Computed values

Compound & Space group & Case & expt. & Method & Remark & Result \\
\hline
beta-Sr$_{2}$SiO$_{4}$ & - & - & - & hybrid DFT (HSE06) & - & clamped-ion dielectric permittivity ε(∞) 2.96; frequency of the lowest Γ-point optical mode 69 cm-1; highest phonon frequency at Γ with the non-analytical term correction 1032 cm-1 \\
Ba1 Mg1 Sb2 Sr1 & Cmc2$_{1}$ & - & - & r²SCAN+rVV10 & - & a-axis lattice thermal conductivity at 300 K (r2SCAN, phonon BTE) 2.57 W m-1 K-1; κ$_{ph}$(300 K) parallel to b from the Peierls–Boltzmann equation at the r²SCAN level 1.50 W m-1 K-1; lattice thermal conductivity along [001] at 300 K obtained by solving the BTE with r2SCAN force constants 1.69 W m-1 K-1; Λ at κ$_{cum}$/κ$_{L}$ = 0.5 (r2SCAN phonon BTE, 300 K) 20.8 nm; average LTC at 300 K excluding isotope scattering, from r2SCAN Boltzmann transport calculations 1.94 W m-1 K-1; 4-phonon to total scattering rate ratio for heat-carrying modes (phonon BTE, r2SCAN, 300 K) 9.6 % \\
S2 Sn1 & Fd-3m & - & S2 Sn1 (hexagonal, P-3m1): band gap 2.3 eV & an optimally tuned hybrid with spin-orbit coupling & - & calculated energy gap 2.24 eV \\
In2 O7 V2 & C2/m & (31-1) surface & - & DFT (r2SCAN) & - & surface energy per unit area 0.93 J m⁻² \\
O1 Sb1 Sc3 & Pm-3m & - & - & r²SCAN+rVV10 & - & cell volume per atom 17.2 Å3/atom \\
BaYCuTe3 & Cmcm & (011) surface & - & r²SCAN+rVV10 & - & surface energy per unit area 0.51 J m⁻² \\
Al8 O14 Si1 & Pmc2$_{1}$ & (012) surface & - & DFT (r2SCAN) & may be polar & surface energy per unit area 1.59 J m⁻² \\
Bi3 Os1 Th4 & P2/c & (011) surface & - & r²SCAN+rVV10 & - & surface energy per unit area 1.03 J m⁻² \\
As2 Ba3 P1 & P-62m & temperature: 300, mass of: P, mass: 300.0 & - & Boltzmann equation in r²SCAN+rVV10, with P's mass set to 300 & - & relative coherence contribution to the lattice thermal conductivity at 300 K (BTE, r2SCAN, one element's mass changed) 6.03 %; Γ$_{4ph}$/Γ$_{total}$ of heat-carrying phonons at 300 K (r2SCAN, BTE, mass of one element changed) 4.5 %; phonon MFP at 50% κ$_{L}$ accumulation at 300 K from the r2SCAN BTE with the atomic mass of one element modified 32.9 nm; a-axis lattice thermal conductivity κ$_{lat}$ at 300 K with mass substitution on one element (r2SCAN, phonon BTE) 1.41 W m-1 K-1; b-axis lattice thermal conductivity at 300 K (BTE, r2SCAN) with the atomic mass of one element changed 1.41 W m-1 K-1; κ$_{L}$ along c at 300 K (r2SCAN BTE, mass of one atomic species changed) 1.54 W m-1 K-1 \\
Al16 Pd3 Y4 & P4/mmm & - & - & DFT (PBEsol) & - & magnetic moment 0.00 Bohr magnetons per atom \\
LiCaBi & Pnma & - & - & G₀W₀@r²SCAN, with spin-orbit coupling where it matters, at 300 K & - & G0W0 hole density-of-states effective mass 0.20 mₑ \\
C1 Ga1 Y3 & Pm-3m & - & - & DFT (r2SCAN) & only rough, in a semimetal & ratio of the two largest principal plasma energies (smaller/larger) 1 \\
Au3Cd & Pm-3m & - & - & r²SCAN, harmonic & - & r²SCAN maximum phonon frequency ω$_{max}$ 145 cm-1; minimum r2SCAN phonon frequency at cell-doubling zone-boundary points (negative if imaginary) 47 cm-1; ratio of upper to lower edge energy of the lowest-energy phonon gap with the r2SCAN meta-GGA (taken as 1 if gapless) 1; r2SCAN rms vibrational amplitude of Au per Cartesian direction at 0 K 0.03734 Å; average vibrational frequency of Au (r2SCAN) 73 cm-1; mean force constant of Au (r2SCAN) 73 N/m \\
inverse spinel NiGa$_{2}$O$_{4}$ & Imma & - & NiGa2O4 (alloy, Fd-3m): thermal conductivity 4 W/(m K) (film, 40 nm, 295 K, time-domain thermoreflectance) & Boltzmann equation in r²SCAN+U & without scattering by spins & lattice thermal conductivity anisotropy κ$_{max}$/κ$_{min}$ at 300 K (r2SCAN+U, BTE) 1.04; lattice thermal conductivity along the least conductive direction at 300 K (BTE, r2SCAN+U) 35.39 W m-1 K-1; isotropically averaged lattice contribution to the thermal conductivity at 300 K (DFT+U, r2SCAN functional) 35.99 W m-1 K-1 \\
β-NaFeO2-type MgSiN$_{2}$ & - & - & - & DFT (PBEsol) & - & cell volume per atom 10.7 Å3/atom \\
C14 ScRu$_{2}$ & - & - & - & r²SCAN with the coupling to phonons & - & γ (r2SCAN, with SOC correction if any) 13.74 mJ/(mol K²) \\
Co3 Sn2 Ti2 & R3m & - & - & DFT (r2SCAN) & - & cell volume per atom 15.2 Å3/atom \\
O1 Sc6 Zr2 & C2/m & - & - & DFT (r2SCAN) & - & E$_{form}$ -0.66 eV atom⁻¹ \\
As2 O1 Se2 & P-1 & - & - & r²SCAN+rVV10 & - & density 4.90 g cm⁻³; energy relative to competing phases 79 meV atom⁻¹; E$_{coh}$ 3.32 eV atom⁻¹ \\
Ag2 Er3 Ga9 & Immm & (011) surface & - & DFT (r2SCAN) & - & surface energy per unit area 0.98 J m⁻² \\
wolframite-type InNbO$_{4}$ & - & - & - & DFT (r2SCAN) & - & density 6.22 g cm⁻³; energy relative to competing phases -54 meV atom⁻¹; E$_{coh}$ 5.88 eV atom⁻¹ \\
hexagonal tungsten bronze-type AlF$_{3}$ & - & - & AlF3 (phase not stated): thermal conductivity 0.31 W/(m K) (cross-plane, 0.194-0.544 um film on sapphire) & DFT (r2SCAN) & - & a-axis lattice thermal conductivity at 300 K (r2SCAN, phonon BTE) 10.07 W m-1 K-1; κ$_{ph}$(300 K) parallel to b from the Peierls–Boltzmann equation at the r²SCAN level 8.71 W m-1 K-1; lattice thermal conductivity along [001] at 300 K obtained by solving the BTE with r2SCAN force constants 13.40 W m-1 K-1; Λ at κ$_{cum}$/κ$_{L}$ = 0.5 (r2SCAN phonon BTE, 300 K) 9.3 nm; average LTC at 300 K excluding isotope scattering, from r2SCAN Boltzmann transport calculations 10.73 W m-1 K-1; 4-phonon to total scattering rate ratio for heat-carrying modes (phonon BTE, r2SCAN, 300 K) 9.0 % \\
La2 Mn2 O3 Se2 & I4/mmm & (103) surface & - & DFT (r2SCAN) & - & surface energy per unit area 0.79 J m⁻² \\
Sc7P3 & P63mc & (10-12) surface & - & DFT (r2SCAN) & - & surface energy per unit area 1.33 J m⁻² \\